Computed values

compound, space group, system, functional, remark, result, measured
CuSe3Br, #53, -, r²SCAN+D3, -, stiffness matrix element C33 61.7 GPa; stiffness matrix element C44 16.4 GPa; stiffness matrix element C66 10.4 GPa, -
Na2Be4(B2O5)(BO3)2, P1, -, BEEF-vdW, -, heat of formation -2.5 eV atom⁻¹, -
CsIO3, #160, on the r2SCAN structure, DD-r²SCANH with spin-orbit coupling, -, calculated minimum direct energy gap 5.52 eV, band gap 4.2 eV (powder)
D03 Fe3Ga, -, -, revPBE, from a calculation that gave no moduli, stiffness matrix element C11 112 GPa; stiffness matrix element C12 143 GPa; stiffness matrix element C13 143 GPa; stiffness matrix element C33 112 GPa; stiffness matrix element C44 115 GPa; stiffness matrix element C66 115 GPa, -
B2 ZrIr, -, -, SCAN, -, total magnetic moment per atom 0.0 μ_B/atom, -
CsCl-type TlCl, -, -, SCAN, -, cell parameter a 3.819 Å, "a = 3.84 Å (CsCl type, 298 K)"
AlAs, -, -, rev-vdW-DF2, -, stiffness matrix element C33 106 GPa; stiffness matrix element C44 53.2 GPa; stiffness matrix element C66 53.2 GPa, "C44 57.2 GPa (zinc blende, 300 K)"
rock-salt EuSe, -, -, r²SCAN+D3, -, bulk modulus B0 49 GPa, bulk modulus 52 GPa (cubic)